Calculated properties

## Mn2N [P63/mmc]
DFT (r2SCAN) results
volume: 8.6 Å³/atom

## Pb2FeNbO6 [Fm-3m]
MS2 results
remark: not the ground state
calculated band gap: 0.00 eV
measured: PbFe0.5Nb0.5O3 (perovskite, Cm): band gap = 2.67 eV (ceramic)